LAK gives barium iron tantalate (#123) (+1.5% shear deformation between [001] and [110]) an average DOS within approximately ±0.2 eV of the Fermi level of 0.089 states/eV per atom, a spin polarization near the Fermi level of -42.65 % and a maximum site-projected spin moment of 4.100 Bohr magnetons.

DFT-PBEsol gives ordered InAs0.5Sb0.5 (#115) ((001) biaxial strain, ε = +2%) an a-axis lattice constant of 4.555 Å, a lattice parameter c of 6.149 Å, a mass per unit volume of 5.549 g cm⁻³, an average nearest-neighbor distance of 2.720 Å, a shortest Sb–neighbor distance in the first coordination shell of 2.807 Å and a longest Sb–neighbour distance in the first coordination sphere of 2.807 Å.

GFN1-xTB (tight binding) gives GeSi2N4 (#9) ((001) biaxial strain, ε = -3%) (remark: doubtful) a direction-averaged hole mass mh (harmonic mean) of 2.525 m₀.

SevenNet-l3i5 (machine-learned potential) gives TiYTa2O8 (#5) a frequency of the lowest Γ-point optical mode (negative values denote imaginary frequencies) of 90.16 1/cm.

DFT-PBE gives FeSn2 (Fmmm) (-1% uniaxial strain along [001]) an average DOS within approximately ±0.4 eV of the Fermi level of 0.535 states/eV per atom, a maximum site-projected spin moment of 1.849 Bohr magnetons, a ΔE vs. the undeformed cell of 1.003 meV per atom and an axial stress under uniaxial loading (tensile positive) of -1.744 GPa. Measurements on unstrained FeSn2 (I4/mcm) find an ordered moment of 1.7 μB (for Fe, 5 K, magnetic structure in MAGNDATA).

LAK predicts that Ag3In (#164) (ε_biax = +2.4% in the (0001) plane, all other strains zero) has an average DOS within approximately ±0.2 eV of the Fermi level of 0.301 states/eV per atom, a ΔE vs. the undeformed cell of 6.782 meV per atom and a mean in-plane stress σ∥ (positive = tensile) of 2.660 GPa.

GW (G0W0 from PBE) predicts that titanium orthosilicate (#65) ((001) biaxial strain, ε = +3%) has a calculated minimum direct energy gap of 2.893 eV.

WC predicts that tetragonal barium titanate (#99) has a calculated minimum direct energy gap of 2.181 eV. Experimentally, it has a smallest direct gap of 3.13 eV (tetragonal, single crystal, 298 K, from k^2 extrapolation, optical absorption edge).

DFT (LDA) predicts that AlTaO4 (Cmc21) (+3% uniaxial strain along [001]) has an effective mass of electrons of 2.22 m₀.

DFT-r2SCAN gives Ta5TiC3Si3 (#8) an average DOS within approximately ±0.4 eV of the Fermi level of 0.395 states/eV per atom.

PET-MAD-S 1.6 (machine-learned potential) gives CsRbLiInCl6 (#216) (remark: without LO-TO splitting) a highest optical phonon frequency at Γ of 290 1/cm.

DFT-PBEsol gives Mn2AlTaO6 (#225) (remark: not the ground state) a ΔEf of -2.0 eV per atom.

DFT-PBE gives ordered Hf0.5Zr0.5C (#166) ((0001) biaxial strain, ε = +2%) a V/N of 13 Å³/atom.

DFT-PBEsol gives TiPdSi2 (#26) ((100) biaxial strain, ε = +1%) a longest Pd–neighbour distance in the first coordination sphere of 2.836 Å and a lattice strain Δd/d0 of the (100) planes of -1.243 %.

EAM (force field) gives CoPtNi (#107) (remark: without LO-TO splitting) a highest optical phonon frequency at Γ of 273 1/cm.

WC predicts that cadmium metaarsenate (#162) has a calculated minimum direct energy gap of 2.428 eV.

DFT (LDA) predicts that Sc2GaAlO6 (P-6m2) has an effective mass of electrons of 0.58 m₀.

MACE-MPA-0 (machine-learned potential) gives InGa2AlO6 (#8) ((001) biaxial strain, ε = -1.6%) a V/N of 11 Å³/atom.

DFT-PBE predicts that PbSiC2 (#186) has a mass per unit volume of 7.507 g cm⁻³, an average nearest-neighbor distance of 1.984 Å, an a-axis lattice constant of 3.416 Å, a lattice parameter c of 11.35 Å and a mean Pb-site bond distance (CN = 4) of 2.225 Å.

DFT-r2SCAN predicts that palmierite-type Ba3Nb2O8 (under uniaxial strain of +4.5% in the [1-100] direction) has a ΔE vs. the undeformed cell of 6.635 meV per atom and an axial stress under uniaxial loading (tensile positive) of 2.820 GPa.

PBE+U predicts that AgCrF5 (P21/c) has a maximum site-projected spin moment of 2.830 Bohr magnetons.

DFT-PBEsol gives Ag2In (Cm) an average DOS within approximately ±0.2 eV of the Fermi level of 0.250 states/eV per atom.

DFT-HSE06 predicts that a two-dimensional crystal of platinum disulfide has a calculated bandgap energy of 2.7 eV.

DFT-PBEsol gives BaSrSnTiO6 (#216) (under 5 GPa) a V/N of 13 Å³/atom.